rhombohedral NbScP2 (R-3m) by LDA → calculated band gap 0.00 eV
monoclinic Ga2In2TeSe5 (Cm) by HSE06+D3(BJ) → calculated band gap 1.51 eV
Cd3Zn2Se2Te3 (R3m) by HSE06 → calculated band gap 1.21 eV
Sc5AlN6 (P2/m) by LAK → calculated band gap 0.77 eV
trigonal AlGa2As3 (P-3m1) by PBEsol → calculated band gap 0.00 eV
tetragonal AuRuSr2Si2 (P-4m2) by PBEsol+DMFT → calculated band gap 0.00 eV
trigonal MgAs2O6 (P-31m), uniaxial strain ∥ [11-20]: -2.4% by LDA → calculated band gap 2.76 eV
cubic antiperovskite Ca3GeO (Pm-3m), at 4 GPa by mBJ → calculated band gap 0.27 eV; vs observed: Ca3GeO (Imma) at ambient pressure: band gap 0.8 eV (powder, diffuse reflectance)
rhombohedral NbHfC2 (R-3m), +3% (11-20) biaxial strain, out-of-plane dimension fixed by HSEsol → calculated band gap 0.00 eV
tetragonal TiCaN2 (P4/nmm) by HSE06 → calculated band gap 1.95 eV
cubic Cs2SCl6 (Fm-3m) by DD-r2SCANH → calculated band gap 4.01 eV
trigonal IrNaTe2 (P-3m1) by HISS → calculated band gap 1.56 eV
BaBeGeO4 (Cm) by DD-PBE0 → calculated band gap 7.18 eV
SiZr2TiO8 (Cmm2) by r2SCAN → calculated band gap 2.60 eV
orthorhombic Ir2SrGe2 (Fmmm) by BLYP → calculated band gap 0.00 eV
orthorhombic Ti6C (Cmmm) by WC → calculated band gap 0.00 eV
orthorhombic B2PN (Amm2) by vdW-DF3-opt2 → calculated band gap 0.23 eV
cubic GaPd3 (Pm-3m) by HSE06 → calculated band gap 0.00 eV
Ga4PAs2Sb (I-4) by HSE06 → calculated band gap 1.22 eV
gamma-Mg2GeO4 by HSE06@PBE → calculated band gap 5.14 eV; vs observed: Mg2GeO4 (spinel, Fd-3m): optical gap 5.1 eV (film, spectroscopic ellipsometry)
phenacite-type Ge3N4, at 15 gigapascals by HSE06 → calculated band gap 4.56 eV
LaSF (P63/mmc) by PBEsol → calculated band gap 1.75 eV; vs observed: LaSF (tetragonal, PbFCl type, P4/nmm): optical gap 3.0 eV (diffuse reflectance)
AgGaTe2 (C2) by HSE06 → calculated band gap 0.53 eV; vs observed: AgGaTe2 (chalcopyrite, I-42d): band gap 1.32 eV (298 K, direct)
rhombohedral Al3GaZn2O8 (R-3m) by r2SCAN → calculated band gap 4.34 eV